Simulation summary

CrPdOSe (Pm), -1.5% uniaxial strain along [100] by LDA => lattice constant a 5.048 Å, lattice constant b 3.045 Å, lattice constant c 7.149 Å, density 7.865 g/cm³, mean distance to the nearest neighbour 2.060 Å, shortest distance from O to its first shell of neighbours 1.936 Å
W3C (Pnma, No. 62), -2.4% (010) biaxial strain by MACE-MPA-0 (machine-learned potential) => energy relative to the unstrained cell 17.89 meV/atom, mean in-plane stress, positive in tension -7.977 GPa
La4Ni3O8 (I4/mmm, No. 139), -1% (001) biaxial strain by PBE => lattice constant a 3.926 Å, lattice constant c 26.50 Å, density 6.988 g/cm³, mean distance to the nearest neighbour 2.143 Å, shortest distance from La to its first shell of neighbours 2.355 Å, longest distance from La to its first shell of neighbours 2.630 Å [experimental value: unstrained La4Ni3O8 (I4/mmm): a = 3.963, c = 26.037 Å (15 K, neutron powder diffraction)]
Cr2WMoN4 (P3m1, No. 156) by PET-OMat-S (machine-learned potential) => bulk modulus 287 GPa
NiOCl, sheet by PBE => density of states within about 0.2 eV of the Fermi level 0.657 states/eV per atom, spin polarisation near the Fermi level 39.11 %, largest spin moment on one atom 0.518 μB
Heusler MnRh2Sn by PBE => formation energy -0.42 eV per atom
TiTaNbN3 (C2/c, No. 15) by PBEsol => volume 10.1 Å³ per atom
SnRuAs2 (R3m) by MACE-MPA-0 (machine-learned potential) => volume 23.6 Å³ per atom
ScLuO3 (C2/m, No. 12) by MACE-MPA-0+D3(BJ) (machine-learned potential) => lowest optical phonon at the zone centre (negative if imaginary) 93.02 cm⁻¹
TaWCrC (P-3m1, No. 164), ordering with P-3m1 symmetry, 17% of pairs unlike by rSCAN (remark: doubtful: it includes the strain energy of another functional's geometry) => formation energy 0.12 eV per atom
SrV2AgO6 (Cmmm) by PBE+U => volume 11.4 Å³ per atom
GaAl3P3As (R3m, No. 160), [0001] axis strained uniaxially by -1.2% by r²SCAN+D3(BJ) => mean electron effective mass 0.34 electron masses
AgIn (P-6m2, No. 187), [11-20] axis strained uniaxially by +2.25% by PBE (remark: without LO-TO splitting) => highest zone-center phonon frequency 138 cm⁻¹
Sb2Se3, sheet, +4% uniaxial strain along a shortest lattice vector, other dimensions held by PBEsol => electron affinity 4.80 eV
PdSi (P213, No. 198), cell parameters taken from NiSi by PBE => density of states within about 0.2 eV of the Fermi level 0.303 states/eV per atom
HfTiVN3 (P3m1, No. 156), 8 GPa by PET-MAD-S 1.6 (machine-learned potential) => volume 9.7 Å³ per atom